Calculated properties

compound  space group  system  method  remark  theoretical smallest direct gap [eV]  experimental value
GeSiO4  Cmmm  +1.5% uniaxial strain along [100]  PBE0@PBE  -  5.718  -
MgCdZn2O4  P3m1  at 8 GPa  GW (G₀W₀@PBE)  -  1.528  -
Hf3N4  Fd-3m  -  HSE06@PBE  -  2.233  Hf3N4 (cubic (c-Hf3N4), I-43d): band gap 1.8 eV
ScPb$_{2}$TaO$_{6}$  Pmm2, No. 25  -  r2SCANh  -  3.849  -
SiO$_{2}$  P6$_{2}$22, No. 180  -  WC  -  5.817  SiO2 (P42/mnm): optical gap 8.75 eV (single crystal, 290 K, optical absorption threshold)
cubic perovskite CaHfO3  Pm-3m  -  HSEsol  -  5.621  -
ordered Al$_{0.5}$Ga$_{1.5}$O$_{3}$  R3, No. 146  (0001)-plane biaxial strain: +2%, cell clamped out of plane  HSE06@PBE  -  4.283  Al0.5Ga1.5O3 (alloy, monoclinic beta, C2/m): band gap 5.15 eV (film, XPS energy loss onset)
beta-Zr$_{2}$N$_{2}$S  -  strained +1.5% in shear between [1$\bar{1}$00] and [11$\bar{2}$0]  HSE06@PBE  -  2.799  -
CuAlW$_{2}$O$_{8}$  P2, No. 3  -  LAK  -  0.879  -
In$_{2}$AlAsSb$_{2}$  P3m1, No. 156  +2% (0001) biaxial strain  HSE06  doubtful: the gap is so narrow that the bands may be crossed or inverted  0.137  -
YSc$_{3}$O$_{6}$  R3, No. 146  uniaxially strained by +2.4% along [0001]  PW91  -  4.345  -
ordered Ga$_{0.5}$Al$_{0.5}$Te  -  isolated sheet, in-plane ε$_{xx}$ = ε$_{yy}$ = -1.6%  PBE0@PBE  -  3.833  -
Ga$_{2}$AlN$_{3}$  P3m1, No. 156  uniaxially strained by +1.6% along [0001]  PBE0@PBE  -  4.147  Ga2AlN3 (alloy, P63mc): band gap 4.09 eV (film, photoluminescence peak)
KScSn2O6  Amm2  -  HSE06  -  3.883  -
SrPbZr$_{2}$O$_{6}$  Pmm2, No. 25  uniaxially strained by -3.6% along [010]  HSE06@PBE  doubtful: the k-points may have missed a band edge, or a crossing of bands  5.073  -
SnSi3  R3m  -  HSEsol  doubtful: the step to a band edge, which was taken from another method's bands, may not hold here  0.909  -